Simulation summary

As measured, CuV2O6 (triclinic, P-1) has an ordered moment of 0.72 μB (for Cu, 0 K, powder neutron diffraction with NMR extrapolation). copper metavanadate (CuV₂O₆) in C2/m was studied in GGA-PBE, where its largest local spin magnetic moment μ_spin equals 0.592 μB.
CsCrP2Se7 in C2 was studied in PBEsol+U, where its largest local spin magnetic moment μ_spin equals 3.172 μB.
Within GGA-PBE, As2 Cr4 Y1 in Pnnm is found to have a largest local spin magnetic moment μ_spin of 0.000 μB.
Experimentally, Mn3O4 (hausmannite, I41/amd) at ambient pressure has an ordered moment of 3.25 μB (for Mn, 4.7 K, octahedral B' site). Within rev-vdW-DF2, manganese(II,III) oxide (Mn₃O₄) in Fd-3m (at 8 GPa) is found to have a largest local spin magnetic moment μ_spin of 3.974 μB.
Hf1 O8 Ti2 W1 in P-4m2 was studied in GGA-PBE, where its largest local spin magnetic moment μ_spin equals 0.567 μB.
MgCo2O3 in P3m1 was studied in r2SCANh (remark: not the ground state), where its largest local spin magnetic moment μ_spin equals 2.669 μB.
Within r²SCAN, Mg2Cr3FeO8 in C2/m is found to have a largest local spin magnetic moment μ_spin of 4.130 μB.
F11 Li1 Sr1 V2 in I4/m was studied in PBE+U, where its largest local spin magnetic moment μ_spin equals 1.030 μB.